Within PBEsol, an oxygen substitutional on nitrogen ($\mathrm{O_{N}}$) (next to 3 Ge) in ordered Ge$_{1.5}$Si$_{1.5}$N$_4$ (space group P$\bar{6}$) (with 12.5% oxygen) is found to have a unit-cell parameter a of 7.975 Å, a c-axis lattice parameter of 2.998 Å, an average distance from the dopant site to its 3 nearest neighbors of 1.936 Å and a volumetric strain based on volume per atom of 3.644 %.

orthorhombic NiGe (space group Pnma) was studied in r²SCAN, where its unit-cell parameter a equals 5.286 Å, its b-axis length equals 3.461 Å, its c-axis lattice parameter equals 5.811 Å, its density equals 8.206 g/cm³, its ⟨d$_{NN}$⟩ equals 2.325 Å and its min. internuclear distance equals 2.325 Å. When NiGe (Pnma) is measured, a = 5.381, b = 3.428, c = 5.811 Å (on the paper's own axes).